Calculated properties

TiGeSiO<sub>6</sub> [P2] | SevenNet-l3i5 (machine-learned potential) | ΔE<sub>f</sub>: -2.5 eV atom⁻¹
H<sub>4</sub>NF [P6<sub>3</sub>mc], -1% (0001) biaxial strain | PBEsol | relative permittivity ε<sub>r</sub> (electronic contribution, averaged over directions): 1.834 | directionally averaged long-wavelength refractive index: 1.354 | n<sub>e</sub> − n<sub>o</sub>: 0.003 [experimental value: unstrained H4NF (solid, P63mc): refractive index 1.315 (at 589 nm, hexagonal)]
CuInO [Cmme] | PBEsol (remark: doubtful: it includes the strain energy of another functional's geometry) | ΔE<sub>f</sub>: -0.4 eV atom⁻¹
rock-salt RbF [Fm-3m] | PBE | D<sub>calc</sub>: 3.666 g/cm^3 | average distance from each atom to its closest neighbor: 2.871 Å | unit-cell parameter a: 5.741 Å | avg. NN distance at the Rb site (6 neighbors): 2.871 Å [experimental value: density 3.74 g/cm³ (rock-salt), a = 5.64 Å (298 K)]
monoclinic LiBO<sub>2</sub> | r2SCAN | shortest bond length from Li to its first coordination sphere: 1.925 Å | longest Li bond length in the first coordination shell: 1.977 Å
TiSi3C4 [P3m1] | PET-OMAD-S (machine-learned potential) | mean atomic volume: 11 A^3/atom
Zn<sub>2</sub>MgO<sub>3</sub> [Cmc2<sub>1</sub>], [010] axis strained uniaxially by +1.6% | HSE06@PBE | calculated minimum vertical band gap: 3.043 eV [experimental value: Zn2MgO3 (alloy, P63mc): band gap 3.99 eV (film, optical transmission)]
CaAg<sub>2</sub>H<sub>2</sub>Cl<sub>2</sub> [P4/mmm] | r2SCAN+rVV10 | ΔE<sub>f</sub>: -0.5 eV atom⁻¹
Al<sub>4</sub>Sb<sub>3</sub>P [P-43m], [111] axis strained uniaxially by +3% | MACE-MPA-0 (machine-learned potential) | ΔE vs. the undeformed cell: 6.751 meV/atom | uniaxial stress (+ tensile, − compressive): 2.626 GPa
CoScTeSe [P3m1] | PBEsol | calculated band gap: 0.0 eV
CuSb<sub>2</sub>GaTe<sub>5</sub> [P3m1], +1.2% (0001) biaxial strain | PBE+D3(BJ) | unit-cell parameter a: 4.179 Å | unit-cell parameter c: 16.10 Å | D<sub>calc</sub>: 6.923 g/cm^3 | average distance from each atom to its closest neighbor: 2.899 Å | shortest bond length from Te to its first coordination sphere: 2.758 Å | longest Te bond length in the first coordination shell: 3.133 Å
Lu2TaNbO8 [P2], -2.25% uniaxial strain along [100] | SCAN (remark: doubtful) | electron effective mass: 2.68 m_e
WS<sub>3</sub> [Pm-3m] | PET-MAD-S 1.6 (machine-learned potential) | G<sub>Hill</sub>: 32.47 GPa | Young's modulus E in the Hill approximation: 89.37 GPa | C<sub>11</sub>: 242.1 GPa | C<sub>12</sub>: 59.34 GPa | C<sub>44</sub>: 13.40 GPa | Poisson's ratio (Voigt–Reuss–Hill average): 0.376
Ca3Ti2SnO9 [P4/mmm] | optB88-vdW | mean atomic volume: 12 A^3/atom
ScYN<sub>2</sub> [P4/mmm], [110] axis strained uniaxially by +1.6% | rSCAN | mean atomic volume: 13 A^3/atom
Mo<sub>4</sub>SSe<sub>7</sub> [P3m1] | HSE06@PBE | calculated band gap: 1.0 eV
Cd<sub>3</sub>K<sub>2</sub>Te<sub>4</sub> [P-43m], P = 1 GPa | PBEsol+D3(BJ) | mean atomic volume: 35 A^3/atom
Cd<sub>4</sub>As<sub>2</sub>Se [P-6m2] | PBEsol | ΔE<sub>f</sub>: -0.1 eV atom⁻¹
NaIO<sub>2</sub>Cl<sub>2</sub> [Cmcm] | SevenNet-0 (machine-learned potential) | mean atomic volume: 23 A^3/atom
BaSrSnTiO6 [Pmmm], +1% uniaxial strain along [001] | rigid-ion Morse (force field) | ΔE vs. the undeformed cell: 0.989 meV/atom | uniaxial stress (+ tensile, − compressive): 2.414 GPa
SnPb [Pm-3m] | PBEsol | electronic DOS in a window of about ±0.2 eV centered on the Fermi energy: 0.595 states/eV per atom
Al<sub>2</sub>AsN [P4/mmm], ε = -4.5% along [100], all other strain components zero | PET-MAD-S 1.6 (machine-learned potential) | ΔE vs. the undeformed cell: 25.20 meV/atom | uniaxial stress (+ tensile, − compressive): -13.48 GPa
Ni<sub>7</sub>Pd<sub>2</sub>Fe<sub>2</sub>Mn [Pmm2], [010] axis strained uniaxially by +1.6% | TPSS | electronic DOS in a window of about ±0.4 eV centered on the Fermi energy: 0.712 states/eV per atom | near-E<sub>F</sub> spin polarization: -47.26 % | maximum local spin moment: 3.631 μB
GaAl<sub>7</sub>P<sub>4</sub>As<sub>4</sub> [Pmm2] | PET-OMAD-S (machine-learned potential) | ΔE<sub>f</sub>: -0.5 eV atom⁻¹